Calculated properties

compound & space group & case & theory & remark & result & experiment \\
\hline
Li2MgCl2Br2 & Cmmm & - & hybrid DFT (HSE06) & - & theoretical direct gap E$_{g}$,dir 6.283 eV; Hill shear modulus 11.65 GPa; E$_{VRH}$ 30.05 GPa; ν (Hill average) 0.290; polycrystalline longitudinal sound velocity 3.658 km s⁻¹; isotropic aggregate V$_{S}$ 1.990 km s⁻¹ & - \\
Sc3InN4 & Cmmm & +4.5% biaxial strain in the (001) plane & hybrid DFT (HSE06) & - & theoretical direct gap E$_{g}$,dir 1.621 eV & - \\
Li$_{2}$ThSnSe$_{4}$ & P2/m & -3% (001) biaxial strain, out-of-plane dimension fixed & DD-r2SCANH & - & theoretical direct gap E$_{g}$,dir 1.387 eV & - \\
Ba$_{2}$IrH$_{5}$ & I4mm & - & N12-SX & - & theoretical direct gap E$_{g}$,dir 0.794 eV & - \\
AuAlSSe & I212121 & on the lattice of AgAlSSe & DD-r2SCANH & - & theoretical direct gap E$_{g}$,dir 2.152 eV & - \\
chalcopyrite MgSiAs2 & I-42d & - & GW (G0W0 from PBEsol) & - & theoretical direct gap E$_{g}$,dir 1.702 eV & optical gap = 1.83 eV (at an unstated temperature) \\
RbLiTeF6 & P312 & - & DFT (r2SCAN) & - & theoretical direct gap E$_{g}$,dir 4.476 eV & - \\
NaScTe$_{2}$ & R$\bar{3}$m & - & r2SCAN+rVV10 & - & theoretical direct gap E$_{g}$,dir 1.549 eV & - \\
chalcopyrite silver thioaluminate & - & - & TPSSh & - & theoretical direct gap E$_{g}$,dir 2.860 eV & band gap = 3.13 eV (chalcopyrite) \\
CsK$_{2}$RbAu$_{2}$P$_{2}$ & Pm & +2% (001) biaxial strain, out-of-plane dimension fixed & DFT (r2SCAN) & - & theoretical direct gap E$_{g}$,dir 1.199 eV & - \\
Sn$_{2}$ZnO$_{3}$ & C2/m & - & hybrid DFT (HSE06) & doubtful & theoretical direct gap E$_{g}$,dir 0.409 eV & - \\
ordered ZnSe$_{0.125}$Te$_{0.875}$ & P3m1 & -2% biaxial strain parallel to (10$\bar{1}$0) & DD-r2SCANH & - & theoretical direct gap E$_{g}$,dir 1.860 eV & - \\
Mg5SSeTe3 & R3m & -1.6% uniaxial strain along [0001] & RS-DDH+SOC & - & theoretical direct gap E$_{g}$,dir 2.787 eV & - \\
BaSrZnF$_{6}$ & Imm2 & - & GW (G0W0 from r2SCAN) & - & theoretical direct gap E$_{g}$,dir 8.344 eV & - \\
Cu$_{2}$CdI$_{4}$ & I$\bar{4}$2m & - & DFT (LDA) & - & theoretical direct gap E$_{g}$,dir 1.246 eV & - \\
AgLaF$_{4}$ & P4/mmm & - & r2SCAN+D3(BJ) & - & theoretical direct gap E$_{g}$,dir 3.220 eV & - \\
KAlF$_{2}$Cl$_{2}$ & P4/mmm & - & HSE03 & - & theoretical direct gap E$_{g}$,dir 6.601 eV; harmonic average of the effective mass of holes over crystal directions 1.419 m_0 & - \\
RbMgCuSe2 & Cmme & - & DD-r2SCANH & - & theoretical direct gap E$_{g}$,dir 4.123 eV & - \\
BaCaBi$_{2}$O$_{4}$I$_{2}$ & Amm2 & +1% biaxial strain parallel to (001) & hybrid DFT (HSE06) & - & theoretical direct gap E$_{g}$,dir 4.135 eV & - \\
Al$_{2}$NP & P3m1 & pressure: 7.5 GPa & r2SCANh & - & theoretical direct gap E$_{g}$,dir 0.501 eV & - \\
Al$_{2}$BP$_{3}$ & I$\bar{4}$m2 & - & hybrid DFT (HSE06) & - & theoretical direct gap E$_{g}$,dir 1.838 eV & - \\
YScO$_{3}$ (yttrium orthoscandate) & R32 & - & optB88-vdW & - & theoretical direct gap E$_{g}$,dir 4.446 eV & - \\
GaMoO4F & P4/nmm & - & r2SCAN+D3(BJ)-ATM & - & theoretical direct gap E$_{g}$,dir 3.532 eV & - \\
B3 beryllium telluride & - & under uniaxial strain of -1.5% in the [001] direction & DFT (r2SCAN) & - & theoretical direct gap E$_{g}$,dir 3.934 eV & unstrained BeTe (zinc blende, F-43m): smallest direct gap = 4.1 eV (300 K, optical reflection) \\